compound	space group	case	method	remark	result	measured
ZrNiCuSi2	I-4m2, no. 119	-	r2SCAN	-	density of states within about 0.2 eV of the Fermi energy 0.261 states/eV per atom; modulus of rigidity (Hill average) 93.26 GPa; aggregate Young's modulus Y (VRH) 236.8 GPa; elastic modulus C11 269.4 GPa; elastic modulus C12 106.4 GPa; elastic modulus C13 126.6 GPa	-
cubic perovskite SrFeO3	Pm-3m, no. 221	+1% (001) biaxial strain	HSE06	-	density of states within about 0.2 eV of the Fermi energy 0.068 states/eV per atom; spin polarization near E_F 100 %; maximum atom-resolved spin moment 3.697 Bohr magnetons	unstrained SrFeO3 (cubic perovskite, Pm-3m): ordered moment 2.96 μB (single crystal, for Fe, 2 K, single-crystal neutron diffraction)
IrNi5	Cmmm, no. 65	lattice parameters set to CoNi5 values	PBEsol	-	density of states within about 0.2 eV of the Fermi energy 1.789 states/eV per atom; spin polarization near E_F -13.74 %; maximum atom-resolved spin moment 0.299 Bohr magnetons	-
Ti5WMn4	P4/mmm, no. 123	at a pressure of 8 GPa	r2SCAN	-	density of states within about 0.2 eV of the Fermi energy 1.042 states/eV per atom	-
PbZnSe2	P4/mmm	-	HSE06	-	density of states within about 0.2 eV of the Fermi energy 0.148 states/eV per atom	-
ZrTaSTe3	P3m1, no. 156	+3% (0001) biaxial strain	HSE06+D3(BJ)	-	density of states within about 0.2 eV of the Fermi energy 0.505 states/eV per atom; E_strained − E_unstrained 18.50 meV atom⁻¹; mean in-plane normal stress in the tension-positive convention 3.783 GPa	-
Nb3Co2NiSi3	P3m1	-	LAK	-	density of states within about 0.2 eV of the Fermi energy 0.321 states/eV per atom	-
Fe4Ga3Ge	R3, no. 146	-	PBEsol	-	density of states within about 0.2 eV of the Fermi energy 0.774 states/eV per atom; spin polarization near E_F -54.76 %; maximum atom-resolved spin moment 1.866 Bohr magnetons	-
Sc4O	Cmce, no. 64	-	optPBE-vdW	-	density of states within about 0.2 eV of the Fermi energy 1.685 states/eV per atom	-
Pb4HgS4Te	I4/m, no. 87	-	HSE06	-	density of states within about 0.2 eV of the Fermi energy 0.064 states/eV per atom	-
AgTeS2	Pmn21	-	SCAN+rVV10	doubtful: the average over energy may be far from the value at the Fermi level itself, and can even change the other way	density of states within about 0.2 eV of the Fermi energy 0.182 states/eV per atom	-
Cs2RuCl5Br	I4mm	+0.75% uniaxial strain along [100]	PBEsol	-	density of states within about 0.2 eV of the Fermi energy 0.734 states/eV per atom; spin polarization near E_F -99.99 %; maximum atom-resolved spin moment 1.216 Bohr magnetons; E_strained − E_unstrained 0.096 meV atom⁻¹; axial stress under uniaxial loading (tensile positive) 0.123 GPa	-
Ti2Fe	I4/mmm, no. 139	+0.5% (110) biaxial strain	optB88-vdW	-	density of states within about 0.2 eV of the Fermi energy 1.170 states/eV per atom; mean Fermi velocity ⟨v_F⟩ 2.486 10⁵ m/s	-
Sc2TiCu	P4/mmm	-	LDA	-	density of states within about 0.2 eV of the Fermi energy 1.176 states/eV per atom; mean Fermi velocity ⟨v_F⟩ 2.407 10⁵ m/s	-
Pt5Pd	P4/mmm, no. 123	-	LDA	-	density of states within about 0.2 eV of the Fermi energy 1.779 states/eV per atom	-
GdGa2	P6/mmm, no. 191	-	r²SCAN-L	-	density of states within about 0.2 eV of the Fermi energy 0.420 states/eV per atom; mean Fermi velocity ⟨v_F⟩ 5.652 10⁵ m/s; spin polarization near E_F -9.77 %; maximum atom-resolved spin moment 6.814 Bohr magnetons	-
B1 CdO	-	-	optB88-vdW	-	density of states within about 0.2 eV of the Fermi energy 0.261 states/eV per atom; mean Fermi velocity ⟨v_F⟩ 2.163 10⁵ m/s	-
SrGe2P2	R-3m	+1.5% uniaxial strain along [0001], other dimensions held	r²SCAN+rVV10	-	density of states within about 0.2 eV of the Fermi energy 0.046 states/eV per atom; E_strained − E_unstrained 1.114 meV atom⁻¹; axial stress under uniaxial loading (tensile positive) 1.228 GPa	-
CeGa	Cmcm, no. 63	-2% (001) biaxial strain	rMS-RPBEl	-	density of states within about 0.2 eV of the Fermi energy 1.967 states/eV per atom; mean Fermi velocity ⟨v_F⟩ 1.002 10⁵ m/s; spin polarization near E_F 76.10 %; maximum atom-resolved spin moment 0.785 Bohr magnetons	-
Ti4TaC5	I4/m	-	HSE06	-	density of states within about 0.2 eV of the Fermi energy 0.153 states/eV per atom	-
AlB2-type HfB2	P6/mmm, no. 191	-	HSE06	-	density of states within about 0.2 eV of the Fermi energy 0.082 states/eV per atom	-
ZrTiSi3	Cmmm, no. 65	-	r²SCAN+rVV10	-	density of states within about 0.2 eV of the Fermi energy 0.453 states/eV per atom	-
Ti5C4N	Immm, no. 71	+0.75% (010) biaxial strain	r2SCAN	-	density of states within about 0.2 eV of the Fermi energy 0.182 states/eV per atom; E_strained − E_unstrained 1.977 meV atom⁻¹; mean in-plane normal stress in the tension-positive convention 4.444 GPa	-
YMnC	P42/mmc, no. 131	-	r2SCAN	not the ground state	density of states within about 0.2 eV of the Fermi energy 0.463 states/eV per atom; spin polarization near E_F -27.58 %; modulus of rigidity (Hill average) 71.06 GPa; aggregate Young's modulus Y (VRH) 175.6 GPa; elastic modulus C11 264.4 GPa; elastic modulus C12 47.92 GPa	-
CrRh3	Pm-3m, no. 221	+2% (001) biaxial strain	LDA	-	density of states within about 0.2 eV of the Fermi energy 0.935 states/eV per atom; mean Fermi velocity ⟨v_F⟩ 4.789 10⁵ m/s; spin polarization near E_F 39.36 %; maximum atom-resolved spin moment 1.430 Bohr magnetons; MAE (positive for easy axis) -0.008 meV atom⁻¹; magneto-crystalline anisotropy energy (MAE) per volume (positive values favour an easy axis) -0.102 MJ/m³	-
HfTaWN3	P3m1	-	r2SCAN	-	density of states within about 0.2 eV of the Fermi energy 0.381 states/eV per atom	-
Ti6O	P-31m	-	optB86b-vdW	-	density of states within about 0.2 eV of the Fermi energy 0.786 states/eV per atom	-
CoCu7	Fm-3m	-	HSE06	not the ground state	density of states within about 0.2 eV of the Fermi energy 0.244 states/eV per atom; spin polarization near E_F 1.39 %; maximum atom-resolved spin moment 2.050 Bohr magnetons	-
Ba2AsVN4	P4mm, no. 99	lattice parameters set to Ba2SbVN4 values	WC	-	density of states within about 0.2 eV of the Fermi energy 0.179 states/eV per atom	-
CaFeN3	Cmcm, no. 63	-	PBEsol	-	density of states within about 0.2 eV of the Fermi energy 0.600 states/eV per atom	-
Ba4RhP	C2/m, no. 12	+1.6% (001) biaxial strain	r2SCAN	-	density of states within about 0.2 eV of the Fermi energy 0.603 states/eV per atom; E_strained − E_unstrained 1.140 meV atom⁻¹; mean in-plane normal stress in the tension-positive convention 0.304 GPa	-
La2Cu2AlInGa4	Pmm2	+0.75% biaxial strain in the (100) plane	PBEsol	-	density of states within about 0.2 eV of the Fermi energy 0.280 states/eV per atom; E_strained − E_unstrained 1.145 meV atom⁻¹; mean in-plane normal stress in the tension-positive convention 1.280 GPa	-